{"formula": "calcium rhodium oxide (CaRh3O4)", "sg": "Pm-3n, cubic", "case": "O-site N, 1 of 16 replaced", "xc": "DFT-PBEsol", "ΔE_sub [eV]": 1.9}
{"formula": "alpha-uranium trioxide(10-10) surface", "sg": "P-3m1, trigonal", "case": "d_slab = 13.0 Å", "xc": "DFT-PBEsol", "calculated bandgap [eV]": 1.8, "observed": "UO3 (P-3m1): band gap = 2.26 eV (film, UV-vis spectroscopy)"}
{"formula": "LaY4 intermetallic", "sg": "R-3m, rhombohedral", "case": "(10-11) facet, d_slab = 9.2 Å", "xc": "TASK", "mean density of states in a window of roughly ±0.2 eV centred on EF [states/eV per atom]": 1.548}
{"formula": "vanadium boride (VB3)", "sg": "C2/m, monoclinic", "xc": "DFT-HSE06", "mean density of states in a window of roughly ±0.2 eV centred on EF [states/eV per atom]": 0.141}